Simulation summary

r2SCAN+D3(BJ) gives C₁₂H₁₄N₄O₆Zn in No. 2 (1 GPa) (remark: without LO-TO splitting) a top zone-centre optical mode of 3426 cm⁻¹. LMBJ predicts that MgAl₁₀O₁₆ in No. 160 (uniaxially strained by +1.6% along [11̄00]) has a theoretical band gap of 6.68 eV. HISS gives B2 RuAl ([001]–[110] shear strain: +3%) a theoretical band gap of 0.00 eV. In experiments on unstrained RuAl (Pm-3m), the band gap is 0 eV (metallic, no gap). MS0 gives Ga₄N₃P in No. 160 a density of electronic states g(E) within roughly 0.2 eV on either side of the Fermi level of 0.051 states/eV per atom. PET-OMat-S (machine-learned potential) gives Ca2FeRu3Si2P2 in Iba2 a compression modulus of 112 GPa. HSE06 gives NaAgSe in No. 67 (using the NaAgS cell parameters) a theoretical band gap of 2.94 eV. HSE06 gives CrSCl in Pmmn (+1% biaxial strain in the (001) plane) (remark: doubtful) a theoretical band gap of 1.70 eV. PBEsol predicts that Sr2ZrTiO6 in P4/mmm has a heat of formation of -3.30 eV/atom.